| Compound | Space group | System | lab value | Theory | Remark | Result |
|---|---|---|---|---|---|---|
| monoclinic TiPb₃O₅ | P2₁, no. 4 | - | - | r2SCAN | - | depth of the self-trapped hole's level 1.01 eV; hole self-trapping energy 0.24 eV |
| Fe2P-type Pt₂Ge | - | - | - | r2SCAN | - | elongation of the equilibrium shape 1; flatness of the equilibrium shape 1.11; share of the equilibrium shape on its main form of face 42.5 %; mean surface energy of the equilibrium shape 1.26 J/m²; formation energy of a 5 nm particle -0.207 eV per atom; sphericity of the equilibrium shape 0.96 |
| orthorhombic Ta₂InS₄ | Imm2, no. 44 | - | - | r2SCAN+rVV10 | - | bulk modulus 56 GPa |
| rhombohedral NdLi₃Te₃ | R3̄, no. 148 | - | - | HSE06 | 4f levels left out | calculated least direct gap 2.79 eV; calculated band gap with spin-orbit coupling 2.10 eV |
| monoclinic TaFeSr₂O₆ | P2₁/c, no. 14 | - | volume 12.57 Å³/atom (diffraction) | r2SCAN | - | volume 12.5 Å³/atom |
| Sr3BiBr3 | Pm-3m | - | - | r2SCAN+rVV10 | - | density 4.44 g/cm³; energy above competing phases 40 meV/atom; cohesive energy 3.78 eV/atom |
| Ba7ScTa16O48 | P-31m | - | - | r2SCANh | - | density 7.07 g/cm³; energy above competing phases 65 meV/atom |
| rhombohedral boron subphosphide (B₆P) | R3̄m, no. 166 | carriers: electrons | - | HSE06 with spin-orbit coupling where it matters, at 300 K | - | density-of-states mass of the electrons in HSE06 0.94 mₑ |
| hexagonal ordered Hf₀.₂₅Zr₀.₇₅(202̄1) slab | P6₃/mmc, no. 194 | - | - | r2SCAN | on (20−21), with the saddle 0.78 eV below the gas | barrier to splitting gaseous H2O in r2SCAN 0.00 eV |
| hexagonal Bi₃CuZr₅ | P6₃/mcm, no. 193 | - | volume 22.81 Å³/atom (293 K, diffraction) | r2SCAN | - | volume 21.9 Å³/atom |
| HfZr2C2 | C2/c | (11-1) surface | - | r2SCAN | - | surface energy 2.13 J/m2 |
| ZrSi2O6 | C2/c | interstitial F | - | r2SCAN, against HSE06's band edges | - | defect's donor level, below the conduction-band bottom 5.50 eV; defect's deepest level, from the nearer band edge 1.85 eV; defect's acceptor level, above the valence-band top 1.85 eV |
| Cu2CdSiTeS3 | Cm | - | - | r2SCAN | - | net moment 0.00 μB/atom |
| Na2BeB2O5 | C2/c | - | - | DD-RSH-CAM | - | calculated band gap 9.78 eV |
| rhombohedral InSbTe₃ | R3m, no. 160 | - | - | HSE06 | - | band gap of a free layer in HSE06 0.67 eV |
| orthorhombic CuY₂O₄ | Cmce, no. 64 | - | - | r2SCAN | - | net moment 0.00 μB/atom |